Within r2SCAN+D3(BJ), TiRe₃S₄Se₄ [P3m1] is found to have a formation energy per atom of -0.54 eV/atom. PbCa3S4 [Cmmm] was studied in DD-PBE0, where its calculated Eg (direct) equals 3.465 eV. CGa₄Cl₆O [R3m] (under 1 GPa) was studied in DFT-LDA, where its average volume per atom equals 21.7 A^3/atom. Within MS0, Sr₄TeSe₃ [Imma] (remark: doubtful: it includes the strain energy of another functional's geometry) is found to have a ΔE relative to the P4/mmm configuration of -1.394 meV/atom. Within GGA-PBEsol, Pb₂HgZn₂Te₅ [R3m] is found to have an average volume per atom of 35.3 A^3/atom. Within EAM (force field), WMoPd₄ [P4/mmm] is found to have an average volume per atom of 15.9 A^3/atom. CsKMoOF₅ [Imm2] (+2% equibiaxial strain in (010), other strain components zero) was studied in GGA-PBEsol, where its highest spin moment of any atom equals 0.851 μ_B, its strain-induced change in total energy equals -0.121 meV/atom and its avg. in-plane stress (+ = tension) equals 0.410 GPa. Within SevenNet-0 (machine-learned potential), CdOsF₆ [R3̄] (remark: without LO-TO splitting) is found to have a highest optical phonon frequency at Γ of 556 cm^-1. Within PBEsol+DMFT, Fe₂PtAl₃ [P4/mmm] (uniaxial [100] strain of +1%) is found to have a maximum dynamically screened moment of a d shell in the paramagnetic state of 0.341 μ_B, a max. d-shell μ_inst of 1.638 μ_B and a quasiparticle mass renormalization of 1.448. Within r2SCAN meta-GGA, UIrSi [Pnma] (+1.5% equibiaxial strain in (001)) is found to have a net magnetization of 0.63 μB per atom. Experimentally, unstrained MnGa4 (Im-3m) has a band gap of 0 eV (a metal, no gap). Within HSE06 hybrid DFT, MnGa₄ [Im3̄m] (+2% equibiaxial strain in (110), other strain components zero) (remark: not the ground state) is found to have a calculated energy gap of 0.00 eV. Within HSE06 hybrid DFT, Nb₃Mn₂Ag [P4/mmm] is found to have a formation energy per atom of 0.53 eV/atom.